Relaxed structures from a DFT study of Gd on Nb's site in LiNbO3 (R3c)

They can include metastable forms and reference structures, such as a clean host or a free molecule. Learned potentials proposed many of the starting structures, and made any amorphous part.

A periodic cell (GdLi38Nb37O114, charge +2), relaxed in r2SCAN:
190
Lattice="7.7065 10.3818 4.6279 12.8441 -1.4831 -4.6279 -5.1376 11.8649 -4.6279" pbc="T T T"
Li 7.665 10.263 -9.168
O 8.342 8.859 -7.672
O 6.091 10.479 -7.681
O 8.956 11.486 -7.196
Li 10.244 8.959 -7.091
Li 7.695 13.326 -6.784
Nb 10.282 5.956 -6.25
Nb 2.608 10.369 -6.204
Nb 10.275 14.851 -6.204
Gd 7.491 10.165 -5.952
O 9.582 10.819 -6.015
O 4.868 7.629 -5.504
O 9.573 7.554 -5.461
O 6.148 8.365 -5.469
O 6.847 5.708 -5.402
O 11.753 9.065 -5.386
O -0.898 10.192 -5.376
O 12.182 11.925 -5.395
O 12.16 3.012 -5.342
O 9.293 4.592 -5.34
O 11.934 5.772 -5.338
O 1.612 9.012 -5.327
O 4.268 10.227 -5.272
O 1.902 11.925 -5.35
O 6.909 12.135 -5.284
O 4.13 13.494 -5.349
O 9.267 13.564 -5.295
O 11.955 14.672 -5.333
O 6.791 14.763 -5.315
O 9.605 16.415 -5.338
O 11.84 17.941 -5.342
Li 12.882 16.354 -4.767
Li 0.034 11.825 -4.69
Li 10.279 2.963 -4.604
Li 7.721 7.282 -4.596
Li 12.881 7.394 -4.631
Li 5.097 11.949 -4.579
Li 10.268 12.002 -4.64
Li 7.724 16.326 -4.583
Li 2.371 7.384 -4.487
Nb 12.825 13.221 -4.001
Nb -2.381 13.369 -4.012
Nb 15.451 17.74 -3.959
Nb 10.28 0.003 -3.88
Nb 7.728 4.438 -3.943
Nb 12.82 4.43 -3.89
Nb 10.335 8.838 -3.949
Nb -0.027 8.861 -3.949
Nb 2.588 13.338 -3.923
Nb 7.618 13.313 -3.917
Nb 10.255 17.793 -3.892
Nb 5.041 8.961 -3.744
O 8.454 8.982 -3.581
O -1.439 11.947 -3.191
O 13.709 17.494 -3.19
O 5.811 1.557 -3.061
O 11.131 4.278 -3.052
O 3.228 6.035 -3.076
O 8.348 6.071 -3.097
O -1.694 8.728 -3.064
O 13.688 8.7 -3.07
O 5.886 10.474 -3.058
O 10.902 10.457 -3.13
O 11.178 13.176 -3.062
O 13.615 14.795 -3.073
O 3.262 14.896 -3.063
O 16.422 16.373 -3.063
O 3.449 17.613 -3.068
O 8.597 -0.181 -3.014
O 10.968 1.557 -3.021
O 3.563 3.107 -3.048
O 8.678 3.097 -3.039
O 13.819 3.08 -3.009
O 6.029 4.307 -3.045
O 13.488 5.995 -3.027
O 0.95 7.514 -3.022
O 11.156 7.518 -2.97
O 3.341 8.728 -3.034
O 0.695 10.407 -3.03
O 16.075 10.424 -3.033
O 3.574 11.985 -3.029
O 8.687 12.012 -3.041
O 13.834 11.952 -3.042
O 0.911 13.179 -3.03
O 16.313 13.15 -3.016
O -1.857 14.901 -3.03
O 8.342 14.956 -3.046
O 0.968 16.424 -3.046
O 6.088 16.474 -3.008
O 8.589 17.658 -3.031
O 10.95 19.36 -3.039
O 6.038 7.558 -2.949
O 5.986 13.228 -2.938
O 11.246 16.467 -2.948
Li 12.824 19.173 -2.661
Li 7.709 1.462 -2.301
Li -0.017 5.9 -2.282
Li 5.058 5.939 -2.32
Li 10.219 5.913 -2.261
Li 15.399 5.937 -2.276
Li 2.54 10.394 -2.261
Li 7.745 10.392 -2.299
Li 12.817 10.363 -2.29
Li 0.027 14.846 -2.318
Li 10.212 14.827 -2.327
Li 15.512 14.779 -2.312
Li 5.121 14.874 -2.28
Li 7.676 19.279 -2.294
Nb 12.967 16.083 -1.804
Nb 5.196 3.032 -1.659
Nb 0.026 11.832 -1.687
Nb -0.031 2.935 -1.582
Nb 10.288 2.989 -1.584
Nb 2.523 7.378 -1.565
Nb 7.648 7.362 -1.598
Nb 12.867 7.413 -1.576
Nb 17.976 7.426 -1.605
Nb 15.419 11.842 -1.581
Nb 5.127 11.908 -1.555
Nb 10.267 11.865 -1.621
Nb 2.585 16.288 -1.622
Nb 7.704 16.264 -1.627
Nb 5.121 20.783 -1.605
O 4.176 1.612 -0.762
O 9.567 4.55 -0.762
O 9.357 7.282 -0.785
O 7.051 8.983 -0.79
O 11.942 11.675 -0.756
O 1.891 17.836 -0.808
O 4.149 19.378 -0.756
O 6.81 2.801 -0.724
O 4.446 4.515 -0.737
O 1.549 6.018 -0.702
O 6.734 6.043 -0.691
O 11.849 6.066 -0.716
O 4.224 7.223 -0.735
O 14.519 7.265 -0.701
O 1.862 8.935 -0.713
O 12.157 8.97 -0.734
O 17.305 8.969 -0.731
O 4.128 10.489 -0.741
O 9.278 10.501 -0.749
O 14.421 10.491 -0.705
O 19.579 10.475 -0.675
O 1.652 11.659 -0.741
O 6.808 11.706 -0.708
O 17.091 11.68 -0.717
O 4.419 13.393 -0.659
O 9.608 13.417 -0.736
O 14.732 13.398 -0.711
O 1.584 14.927 -0.745
O 6.708 14.949 -0.688
O 11.873 15.001 -0.723
O 4.251 16.11 -0.719
O 9.375 16.136 -0.719
O 7.042 17.865 -0.738
O 1.663 20.563 -0.744
O 1.858 0.038 -0.646
O 1.631 2.734 -0.615
Li 2.542 4.431 0.047
Li 7.728 4.441 0.049
Li 5.138 8.893 0.018
Li 10.266 8.898 0.004
Li 15.432 8.91 0.045
Li 2.566 13.334 0.038
Li 7.716 13.337 0.031
Li 12.827 13.312 -0.001
Li 5.16 17.78 -0.038
Nb 5.1 5.923 0.735
Nb 10.266 5.95 0.701
Nb 2.556 10.366 0.717
Nb 7.698 10.38 0.704
Nb 12.839 10.366 0.722
Nb 5.143 14.839 0.741
Nb 10.257 14.839 0.705
O 3.431 5.78 1.597
O 5.804 7.473 1.566
O 10.932 7.505 1.561
O 3.536 9.011 1.589
O 8.685 9.027 1.591
O 13.823 9.037 1.63
O 6.016 10.196 1.56
O 11.154 10.224 1.607
O 8.389 11.919 1.597
O 6.131 13.461 1.624
O 8.618 14.634 1.624
O 5.832 16.377 1.61
Li 10.275 11.888 2.24
Li 7.691 7.397 2.304
Li 5.11 11.843 2.333

A periodic cell (GdLi16Nb15O48, charge +3, atomic moments summing to 0.8 μB), relaxed in r2SCAN with forces of up to 0.41 eV/Å left:
80
Lattice="-5.1376 -8.8986 0 -10.2753 0 0 -5.1376 -2.9662 -9.2559" pbc="T T T"
Li -12.796 -7.44 -9.208
Li -10.169 -3.1 -9.224
Li -5.208 -3.164 -9.112
Nb -17.715 -10.476 -8.746
Nb -15.372 -5.988 -8.574
Nb -10.244 -5.98 -8.56
Nb -12.848 -10.424 -8.456
O -11.945 -6.189 -7.757
O -6.828 -6.216 -7.784
O -17.211 -8.951 -7.652
O -14.408 -7.357 -7.686
O -14.757 -4.468 -7.656
O -11.797 -2.926 -7.704
O -14.548 -10.584 -7.604
O -12.147 -8.868 -7.629
O -9.266 -7.315 -7.623
O -9.612 -4.433 -7.633
O -6.81 -2.92 -7.605
Li -7.753 -4.585 -7.251
O -9.159 -10.643 -7.24
Li -12.803 -4.56 -7.171
Li -15.308 -8.921 -6.867
Li -10.358 -8.8 -6.752
Nb -7.576 -7.603 -6.401
Nb -12.85 -7.384 -6.248
Nb -10.21 -2.948 -6.193
O -13.593 -2.145 -6.146
Gd -5.36 -3.216 -5.918
O -13.528 -5.766 -5.497
O -7.993 -5.712 -5.45
O -16.263 -7.653 -5.37
O -6.705 -4.996 -5.379
O -11.37 -4.282 -5.363
O -16.04 -10.325 -5.289
O -11.028 -10.119 -5.259
O -13.828 -8.719 -5.296
O -8.698 -8.589 -5.285
O -11.195 -7.482 -5.337
O -8.602 -3.148 -5.235
Li -12.883 -10.3 -4.573
Li -15.357 -6.051 -4.602
Li -10.362 -5.95 -4.556
Li -7.624 -10.13 -4.486
Nb -12.783 -4.466 -3.961
Nb -15.388 -8.88 -3.894
Nb -10.386 -8.904 -3.913
O -4.4 -4.19 -3.816
Nb -7.767 -4.419 -3.677
O -14.768 -7.205 -3.056
O -9.669 -7.208 -3.107
O -9.526 -4.588 -3.051
O -12.235 -2.838 -3.143
O -6.785 -9.03 -3.018
O -6.966 -2.863 -3.042
O -9.265 -1.315 -2.991
O -4.137 -1.26 -3.026
O -12.005 -9.011 -2.909
O -12.04 -5.786 -2.913
O -6.805 -5.801 -2.828
Li -7.841 -7.487 -2.377
Li -12.929 -7.384 -2.42
Li -5.075 -2.951 -2.352
Li -10.359 -2.904 -2.296
Nb -10.184 -5.928 -1.624
Nb -7.708 -1.466 -1.552
Nb -2.573 -1.471 -1.611
Nb -5.196 -6.1 -1.481
O -10.964 -4.442 -0.765
O -5.728 -4.42 -0.785
O -8.684 -2.897 -0.767
O -3.575 -2.856 -0.768
O -11.174 -1.722 -0.76
O -8.357 -8.826 -0.707
O -11.175 -7.413 -0.743
O -8.583 -6.132 -0.694
O -6.044 -1.675 -0.7
O -13.603 -8.877 -0.568
O -13.74 -6.181 -0.649
O -6.042 -7.407 -0.525
Li -12.824 -4.426 -0.123

A periodic cell (GdLi38Nb37O114, charge +3, atomic moments summing to 0.8 μB), relaxed in r2SCAN:
190
Lattice="7.7065 10.3818 4.6279 12.8441 -1.4831 -4.6279 -5.1376 11.8649 -4.6279" pbc="T T T"
O 6.069 10.472 -7.669
O 8.374 8.9 -7.626
Li 10.313 8.852 -7.195
O 8.88 11.538 -7.238
Li 7.614 13.443 -6.769
Nb 10.304 5.956 -6.26
Nb 2.62 10.378 -6.206
Nb 10.27 14.861 -6.206
O 9.509 11.122 -6.128
Gd 7.425 10.15 -5.93
O 9.597 7.532 -5.462
O 4.847 7.635 -5.497
O 6.129 8.36 -5.459
O 6.855 5.726 -5.41
O 11.686 9.117 -5.421
O -0.902 10.2 -5.372
O 12.163 11.939 -5.381
O 12.167 3.017 -5.342
O 9.3 4.585 -5.342
O 11.945 5.78 -5.335
O 1.618 9.019 -5.323
O 4.283 10.235 -5.273
O 1.914 11.93 -5.347
O 6.923 12.139 -5.294
O 4.124 13.505 -5.34
O 9.264 13.568 -5.29
O 11.949 14.68 -5.341
O 6.783 14.768 -5.32
O 9.599 16.419 -5.341
O 11.84 17.951 -5.338
Li 12.881 16.365 -4.758
Li 0.082 11.785 -4.687
Li 10.297 2.955 -4.607
Li 7.728 7.301 -4.605
Li 12.881 7.408 -4.634
Li 5.101 11.966 -4.574
Li 7.716 16.338 -4.586
Li 15.372 20.665 -4.574
Li 2.389 7.386 -4.49
Li 10.318 12.091 -4.51
Nb -2.26 13.405 -4.148
Nb 7.773 4.461 -3.976
Nb -0.002 8.854 -3.963
Nb 10.347 8.86 -3.964
Nb 12.845 13.24 -3.995
Nb 10.277 0.008 -3.88
Nb 12.816 4.444 -3.883
Nb 7.614 13.327 -3.91
Nb 2.589 13.351 -3.922
Nb 10.247 17.799 -3.898
Nb 15.459 17.775 -3.937
Nb 5.035 8.97 -3.732
O 8.452 9.094 -3.743
O -1.507 11.957 -3.168
O 13.722 17.521 -3.177
O 5.826 1.582 -3.077
O 3.579 3.124 -3.055
O 6.042 4.358 -3.058
O 3.231 6.049 -3.075
O 8.352 6.101 -3.1
O -1.68 8.693 -3.082
O 13.673 8.706 -3.077
O 5.882 10.486 -3.057
O 10.903 10.479 -3.134
O 11.191 13.194 -3.052
O 13.62 14.82 -3.08
O 3.25 14.901 -3.054
O 16.423 16.396 -3.06
O 3.446 17.619 -3.055
O 8.594 -0.174 -3.013
O 10.948 1.567 -3.015
O 8.67 3.114 -3.032
O 13.804 3.087 -3.002
O 11.122 4.288 -3.048
O 13.484 6.001 -3.02
O 0.959 7.513 -3.022
O 11.143 7.533 -2.964
O 3.337 8.741 -3.025
O 0.666 10.421 -3.035
O 16.065 10.432 -3.033
O 3.559 11.994 -3.022
O 8.698 12.032 -3.047
O 13.834 11.964 -3.036
O 0.882 13.189 -3.045
O 16.313 13.156 -3.012
O -1.887 14.896 -3.042
O 8.344 14.961 -3.047
O 0.96 16.437 -3.029
O 6.085 16.479 -3.006
O 11.254 16.483 -2.955
O 8.583 17.66 -3.035
O 10.936 19.37 -3.042
O 6.055 7.577 -2.941
O 5.978 13.23 -2.945
Li 12.798 19.17 -2.679
Li 7.711 1.462 -2.303
Li -0.006 5.898 -2.279
Li 10.222 5.934 -2.258
Li 15.389 5.948 -2.272
Li 5.05 5.979 -2.327
Li 2.523 10.399 -2.254
Li 7.751 10.405 -2.324
Li 12.819 10.374 -2.29
Li 10.221 14.839 -2.337
Li 15.509 14.792 -2.332
Li 0.019 14.871 -2.304
Li 5.115 14.877 -2.273
Li 7.681 19.286 -2.301
Nb 12.966 16.097 -1.799
Nb 5.255 3.111 -1.719
Nb 0.022 11.875 -1.706
Nb -0.029 2.94 -1.583
Nb 10.269 3.011 -1.58
Nb 7.633 7.336 -1.569
Nb 2.525 7.383 -1.557
Nb 12.856 7.428 -1.574
Nb 17.978 7.431 -1.601
Nb 15.423 11.849 -1.578
Nb 5.12 11.911 -1.551
Nb 10.272 11.873 -1.609
Nb 2.586 16.312 -1.607
Nb 7.703 16.267 -1.625
Nb 5.126 20.801 -1.607
O 4.258 1.599 -0.803
O 9.554 4.563 -0.751
O 9.351 7.291 -0.779
O 7.055 8.98 -0.797
O 9.277 10.504 -0.756
O 11.946 11.682 -0.753
O 1.901 17.853 -0.78
O 1.663 2.748 -0.66
O 6.819 2.817 -0.729
O 4.441 4.514 -0.732
O 1.551 6.026 -0.695
O 6.726 6.019 -0.671
O 11.838 6.076 -0.711
O 4.229 7.226 -0.734
O 14.512 7.274 -0.704
O 1.857 8.943 -0.713
O 12.159 8.984 -0.726
O 17.31 8.979 -0.732
O 4.117 10.498 -0.736
O 14.424 10.498 -0.703
O 19.597 10.485 -0.651
O 1.625 11.663 -0.74
O 6.802 11.71 -0.712
O 17.096 11.683 -0.716
O 4.417 13.401 -0.658
O 9.61 13.421 -0.726
O 14.736 13.411 -0.707
O 1.58 14.936 -0.744
O 6.708 14.951 -0.691
O 11.876 15.009 -0.726
O 4.25 16.118 -0.712
O 9.379 16.143 -0.722
O 7.047 17.873 -0.747
O 4.149 19.412 -0.739
O 1.666 20.576 -0.73
O 1.861 0.063 -0.632
Li 2.535 4.449 0.031
Li 5.132 8.901 0.021
Li 10.265 8.909 0.003
Li 15.431 8.913 0.036
Li 2.566 13.339 0.042
Li 7.716 13.339 0.031
Li 12.832 13.321 -0.031
Li 5.163 17.795 -0.04
Li 7.727 4.442 0.081
Nb 5.09 5.928 0.749
Nb 10.268 5.961 0.711
Nb 2.549 10.368 0.722
Nb 7.691 10.38 0.696
Nb 12.849 10.379 0.73
Nb 5.144 14.836 0.743
Nb 10.256 14.853 0.704
O 3.416 5.782 1.596
O 5.8 7.475 1.575
O 10.925 7.516 1.572
O 3.529 9.02 1.597
O 8.685 9.041 1.596
O 13.822 9.05 1.643
O 6.011 10.195 1.557
O 11.154 10.24 1.605
O 8.378 11.925 1.583
O 6.132 13.46 1.629
O 8.619 14.639 1.621
O 5.84 16.369 1.611
Li 10.264 11.914 2.135
Li 7.694 7.413 2.318
Li 5.102 11.843 2.323

A periodic cell (GdLi16Nb15O48, charge +4), relaxed in HSE06 with forces of up to 0.30 eV/Å left:
80
Lattice="-5.1376 -8.8986 0 -10.2753 0 0 -5.1376 -2.9662 -9.2559" pbc="T T T"
Li -12.819 -7.437 -9.197
Li -15.469 -3.196 -9.175
Nb -17.938 -10.234 -8.926
Nb -15.372 -6.039 -8.583
Nb -10.268 -5.966 -8.546
Nb -12.883 -10.45 -8.417
O -11.927 -6.27 -7.765
O -6.781 -6.23 -7.771
O -14.398 -7.331 -7.672
O -14.753 -4.523 -7.735
O -14.57 -10.663 -7.588
O -17.281 -8.929 -7.649
O -12.21 -8.936 -7.576
O -9.245 -7.184 -7.596
O -9.789 -4.376 -7.609
O -6.836 -2.907 -7.602
O -9.086 -10.625 -7.346
Li -7.81 -4.614 -7.345
O -12.238 -2.785 -7.318
Li -12.863 -4.691 -7.239
Li -15.328 -8.952 -6.907
Li -10.32 -8.846 -6.739
O -13.254 -2.294 -6.464
Nb -7.558 -7.593 -6.39
Nb -12.833 -7.412 -6.24
Nb -10.174 -2.957 -6.113
Gd -5.247 -3.245 -6.009
O -13.418 -5.782 -5.509
O -7.905 -5.657 -5.478
O -16.299 -7.664 -5.356
O -15.992 -10.328 -5.264
O -13.834 -8.656 -5.253
O -8.696 -8.534 -5.297
O -11.229 -7.554 -5.312
O -6.658 -4.958 -5.321
O -11.295 -4.25 -5.262
O -10.94 -10.173 -5.225
O -8.629 -3.147 -5.162
Li -15.276 -6.067 -4.654
Li -12.835 -10.246 -4.557
Li -7.6 -10.104 -4.51
Li -10.407 -6.028 -4.513
Nb -10.351 -8.951 -3.922
Nb -15.394 -8.885 -3.892
Nb -12.735 -4.468 -3.94
O -4.323 -4.19 -3.872
Nb -7.778 -4.394 -3.692
O -12.251 -2.887 -3.08
O -6.755 -9.064 -3.016
O -9.736 -7.265 -3.029
O -14.817 -7.207 -3.034
O -9.462 -4.657 -3.002
O -7.01 -2.907 -2.973
O -9.253 -1.235 -2.973
O -4.088 -1.234 -3.027
O -11.942 -9.087 -2.928
O -12.032 -5.785 -2.908
O -6.849 -5.794 -2.797
Li -12.919 -7.45 -2.732
Li -7.889 -7.547 -2.408
Li -5.03 -2.957 -2.385
Li -10.345 -2.907 -2.276
Nb -5.351 -6.078 -1.559
Nb -10.191 -5.972 -1.589
Nb -2.553 -1.465 -1.605
Nb -7.7 -1.459 -1.539
O -10.928 -4.473 -0.758
O -5.667 -4.427 -0.779
O -8.696 -2.832 -0.766
O -11.211 -1.758 -0.754
O -8.29 -8.832 -0.705
O -8.646 -6.178 -0.651
O -13.777 -6.088 -0.684
O -3.608 -2.742 -0.714
O -13.544 -8.837 -0.596
O -11.209 -7.382 -0.603
O -6.109 -1.655 -0.639
O -6.064 -7.322 -0.502
Li -2.527 -4.269 -0.13
Li -4.977 -0.125 -0.08

A periodic cell (GdLi16Nb15O48, charge +3, net moment 1 μB), relaxed in HSE06 with forces of up to 0.25 eV/Å left:
80
Lattice="-5.1376 -8.8986 0 -10.2753 0 0 -5.1376 -2.9662 -9.2559" pbc="T T T"
Li -12.796 -7.435 -9.218
Li -15.489 -3.174 -9.164
Li -10.165 -3.113 -9.247
Nb -17.689 -10.475 -8.763
Nb -15.378 -5.998 -8.571
Nb -12.866 -10.424 -8.454
Nb -10.239 -5.983 -8.544
O -6.79 -6.24 -7.765
O -14.399 -7.306 -7.679
O -11.905 -6.229 -7.746
O -14.782 -4.492 -7.685
O -11.773 -2.865 -7.719
O -14.52 -10.614 -7.595
O -17.266 -8.963 -7.644
O -12.209 -8.901 -7.611
O -9.253 -7.267 -7.62
O -9.658 -4.458 -7.628
O -6.826 -2.89 -7.627
Li -7.771 -4.596 -7.282
O -9.08 -10.697 -7.205
Li -12.779 -4.568 -7.214
Li -15.302 -8.916 -6.885
Li -10.381 -8.78 -6.755
Nb -7.572 -7.61 -6.398
Nb -12.854 -7.379 -6.24
Nb -10.208 -2.938 -6.183
O -13.607 -2.169 -6.108
Gd -5.373 -3.223 -5.931
O -13.471 -5.782 -5.494
O -16.302 -7.678 -5.365
O -7.961 -5.725 -5.43
O -6.723 -4.992 -5.372
O -11.385 -4.221 -5.357
O -15.986 -10.335 -5.282
O -13.842 -8.657 -5.283
O -8.707 -8.54 -5.299
O -11.241 -7.508 -5.322
O -11.005 -10.115 -5.237
O -8.648 -3.18 -5.239
Li -12.893 -10.281 -4.583
Li -15.337 -6.056 -4.608
Li -10.376 -5.96 -4.574
Li -7.609 -10.115 -4.489
Nb -12.774 -4.447 -3.971
Nb -15.39 -8.874 -3.891
Nb -10.388 -8.908 -3.905
O -4.358 -4.192 -3.846
Nb -7.758 -4.436 -3.68
O -9.713 -7.221 -3.094
O -12.273 -2.857 -3.12
O -6.749 -9.062 -3.017
O -14.812 -7.222 -3.036
O -9.491 -4.616 -3.042
O -7.013 -2.894 -3.041
O -9.254 -1.25 -2.986
O -4.126 -1.207 -3.023
O -11.961 -9.042 -2.894
O -12.043 -5.738 -2.927
O -6.808 -5.755 -2.805
Li -12.921 -7.382 -2.461
Li -7.844 -7.497 -2.406
Li -5.071 -2.956 -2.369
Li -10.354 -2.894 -2.314
Nb -10.178 -5.925 -1.632
Nb -2.58 -1.471 -1.604
Nb -5.195 -6.106 -1.459
Nb -7.699 -1.469 -1.548
O -10.923 -4.464 -0.758
O -5.673 -4.452 -0.766
O -8.699 -2.84 -0.761
O -3.588 -2.8 -0.751
O -11.222 -1.758 -0.757
O -8.322 -8.844 -0.708
O -11.176 -7.366 -0.738
O -13.767 -6.219 -0.651
O -8.625 -6.159 -0.692
O -6.088 -1.716 -0.692
O -13.545 -8.891 -0.566
O -6.062 -7.36 -0.518
Li -12.821 -4.419 -0.143

A periodic cell (GdLi16Nb15O48, charge +2), relaxed in HSE06 with forces of up to 0.22 eV/Å left:
80
Lattice="-5.1376 -8.8986 0 -10.2753 0 0 -5.1376 -2.9662 -9.2559" pbc="T T T"
Li -12.772 -7.45 -9.237
Nb -17.691 -10.309 -8.708
Nb -15.327 -5.963 -8.628
Nb -12.875 -10.379 -8.497
Nb -10.247 -5.977 -8.536
O -14.678 -4.455 -7.811
O -17.229 -8.806 -7.736
O -9.252 -7.268 -7.658
O -11.914 -6.219 -7.688
O -6.785 -6.085 -7.679
O -6.758 -2.837 -7.699
O -14.504 -10.625 -7.629
O -12.272 -8.855 -7.601
O -14.442 -7.25 -7.632
O -9.693 -4.434 -7.638
O -11.894 -2.796 -7.634
O -9.185 -10.229 -7.382
Li -12.733 -4.547 -7.238
Li -7.786 -4.393 -6.955
Li -15.36 -8.912 -6.897
Li -10.452 -8.72 -6.877
Nb -7.553 -7.255 -6.387
Nb -12.87 -7.357 -6.201
Nb -10.314 -2.985 -6.205
Gd -5.197 -3.039 -6.188
O -8.529 -10.202 -6.126
O -8.699 -8.945 -5.518
O -13.536 -5.738 -5.399
O -16 -10.341 -5.304
O -13.862 -8.664 -5.306
O -16.362 -7.666 -5.333
O -11.252 -7.542 -5.315
O -8.436 -6.089 -5.308
O -6.343 -4.585 -5.265
O -11.444 -4.225 -5.336
O -8.706 -3.266 -5.325
O -11.094 -10.131 -5.227
Li -10.21 -6.016 -4.644
Li -5.161 -5.985 -4.554
Li -7.803 -1.506 -4.632
Li -12.608 -1.429 -4.365
Nb -10.431 -8.993 -3.869
Nb -15.392 -8.899 -3.892
Nb -7.63 -4.495 -3.9
Nb -12.777 -4.638 -3.812
O -9.65 -7.406 -3.068
O -9.431 -4.728 -3.08
O -4.234 -4.635 -3.122
O -12.278 -2.965 -3.114
O -4.152 -1.357 -3.065
O -6.771 -9.143 -3.028
O -14.788 -7.355 -3.022
O -7.086 -2.965 -3.016
O -9.264 -1.309 -3.006
O -11.974 -9.086 -2.877
O -11.902 -5.92 -2.92
O -6.754 -5.821 -2.898
Li -7.745 -7.506 -2.382
Li -10.309 -2.979 -2.4
Li -12.936 -7.475 -2.287
Li -5.148 -3.025 -2.277
Nb -10.114 -5.913 -1.7
Nb -5.17 -5.994 -1.559
Nb -2.607 -1.507 -1.596
Nb -7.721 -1.484 -1.546
O -11.227 -1.784 -0.786
O -8.336 -8.888 -0.721
O -11.173 -7.329 -0.704
O -13.745 -6.211 -0.718
O -8.575 -6.18 -0.713
O -10.89 -4.493 -0.75
O -5.74 -4.438 -0.712
O -8.709 -2.889 -0.746
O -3.592 -2.828 -0.716
O -6.095 -1.732 -0.69
O -13.508 -8.896 -0.623
O -6.077 -7.279 -0.614
Li -12.822 -4.475 -0.122
Li -10.342 -0.13 -0.123
Li -5.066 -0.102 -0.009

A periodic cell (GdLi16Nb15O48, charge +1, net moment 1 μB), relaxed in HSE06 with forces of up to 0.19 eV/Å left:
80
Lattice="-5.1376 -8.8986 0 -10.2753 0 0 -5.1376 -2.9662 -9.2559" pbc="T T T"
Li -17.964 -7.407 -9.236
Li -12.804 -7.379 -9.233
Nb -17.605 -10.318 -8.76
Nb -15.432 -5.975 -8.567
Nb -12.879 -10.341 -8.519
Nb -10.249 -5.978 -8.544
O -14.738 -4.458 -7.795
O -6.86 -2.885 -7.781
O -11.731 -2.826 -7.76
O -17.273 -8.868 -7.676
O -14.423 -7.254 -7.652
O -9.275 -7.293 -7.654
O -11.927 -6.179 -7.705
O -6.804 -6.156 -7.677
O -14.492 -10.57 -7.638
O -12.22 -8.858 -7.593
O -9.662 -4.453 -7.648
O -9.007 -10.611 -7.314
Li -12.772 -4.489 -7.273
Li -7.851 -4.565 -6.983
Li -15.388 -8.862 -6.88
Li -10.394 -8.732 -6.741
Nb -7.725 -7.393 -6.199
Nb -12.87 -7.331 -6.222
Gd -5.429 -3.085 -6.183
Nb -10.273 -2.962 -6.217
O -13.605 -2.13 -6.202
O -13.527 -5.722 -5.399
O -8.638 -3.211 -5.367
O -15.99 -10.322 -5.326
O -11.057 -10.066 -5.27
O -8.735 -8.668 -5.303
O -13.861 -8.631 -5.312
O -16.372 -7.65 -5.31
O -11.274 -7.48 -5.311
O -8.455 -5.939 -5.337
O -11.401 -4.196 -5.344
O -6.292 -4.704 -5.178
Li -12.894 -10.311 -4.577
Li -15.378 -6.035 -4.568
Li -10.221 -5.974 -4.647
Li -7.582 -10.149 -4.543
Nb -10.347 -8.954 -3.902
Nb -15.4 -8.891 -3.908
Nb -7.62 -4.522 -3.883
Nb -12.778 -4.592 -3.829
O -9.439 -4.659 -3.076
O -4.216 -4.644 -3.09
O -12.284 -2.931 -3.13
O -4.158 -1.346 -3.051
O -6.771 -9.13 -3.042
O -14.784 -7.349 -3.018
O -9.659 -7.332 -3.042
O -7.062 -2.954 -3.049
O -9.256 -1.288 -3.022
O -11.94 -9.081 -2.922
O -11.897 -5.864 -2.927
O -6.788 -5.822 -2.835
Li -12.896 -7.484 -2.361
Li -7.756 -7.516 -2.362
Li -5.143 -3.014 -2.268
Li -10.291 -2.921 -2.349
Nb -10.091 -5.854 -1.713
Nb -7.706 -1.49 -1.569
Nb -2.605 -1.5 -1.618
Nb -5.142 -5.995 -1.548
O -8.341 -8.859 -0.777
O -11.111 -7.31 -0.753
O -8.715 -2.834 -0.762
O -11.23 -1.77 -0.794
O -13.734 -6.22 -0.669
O -8.562 -6.125 -0.711
O -10.913 -4.478 -0.734
O -5.732 -4.442 -0.709
O -3.586 -2.815 -0.714
O -6.072 -1.75 -0.711
O -13.465 -8.883 -0.631
O -6.046 -7.285 -0.607
Li -10.309 -0.158 -0.114
Li -5.053 -0.124 -0.013

A periodic cell (GdLi16Nb15O48), relaxed in HSE06 with forces of up to 0.26 eV/Å left:
80
Lattice="-5.1376 -8.8986 0 -10.2753 0 0 -5.1376 -2.9662 -9.2559" pbc="T T T"
Li -12.824 -7.382 -9.243
Li -7.702 -7.408 -9.245
Nb -17.705 -10.324 -8.66
Nb -15.445 -5.983 -8.58
Nb -12.848 -10.341 -8.516
Nb -10.26 -5.952 -8.532
O -14.775 -4.477 -7.813
O -6.793 -2.855 -7.783
O -11.645 -2.811 -7.791
O -17.251 -8.843 -7.673
O -14.421 -7.26 -7.669
O -9.288 -7.29 -7.665
O -6.821 -6.161 -7.688
O -11.93 -6.122 -7.692
O -14.448 -10.559 -7.622
O -12.199 -8.827 -7.614
O -9.618 -4.449 -7.647
O -8.912 -10.704 -7.258
Li -12.853 -4.337 -7.115
Li -7.781 -4.536 -6.967
Li -15.375 -8.864 -6.896
Li -10.309 -8.835 -6.785
Nb -7.738 -7.39 -6.205
Nb -12.856 -7.328 -6.236
Nb -10.265 -2.967 -6.216
Gd -5.341 -3.054 -6.148
O -13.502 -2.485 -6.085
O -13.536 -5.706 -5.416
O -8.627 -3.195 -5.362
O -15.972 -10.318 -5.343
O -11.086 -10.048 -5.286
O -8.747 -8.67 -5.325
O -13.862 -8.609 -5.317
O -16.383 -7.64 -5.308
O -11.278 -7.46 -5.304
O -8.47 -5.942 -5.338
O -11.338 -4.233 -5.33
O -6.319 -4.686 -5.208
Li -7.651 -10.237 -4.692
Li -12.909 -10.309 -4.597
Li -15.403 -6.025 -4.583
Li -10.237 -5.94 -4.625
Nb -15.421 -8.889 -3.908
Nb -10.362 -8.948 -3.919
Nb -12.793 -4.581 -3.855
Nb -7.648 -4.503 -3.899
O -6.793 -9.124 -3.061
O -9.438 -4.69 -3.072
O -4.235 -4.635 -3.096
O -12.29 -2.931 -3.145
O -7.064 -2.948 -3.056
O -4.184 -1.345 -3.055
O -14.788 -7.346 -3.021
O -9.677 -7.343 -3.04
O -9.273 -1.289 -3.03
O -11.95 -9.083 -2.928
O -11.927 -5.852 -2.946
O -6.787 -5.81 -2.853
Li -10.302 -2.959 -2.358
Li -12.89 -7.487 -2.295
Li -7.758 -7.493 -2.347
Li -5.156 -2.992 -2.27
Nb -10.14 -5.899 -1.68
Nb -5.162 -5.972 -1.562
Nb -7.719 -1.492 -1.573
Nb -2.615 -1.494 -1.635
O -8.346 -8.855 -0.774
O -10.934 -4.462 -0.764
O -8.722 -2.849 -0.776
O -11.243 -1.768 -0.81
O -11.19 -7.279 -0.745
O -8.582 -6.132 -0.705
O -5.751 -4.432 -0.707
O -3.593 -2.811 -0.73
O -6.074 -1.741 -0.719
O -13.481 -8.892 -0.648
O -6.072 -7.278 -0.644
O -13.777 -6.211 -0.638
Li -10.317 -0.15 -0.057
Li -5.094 -0.061 -0.038
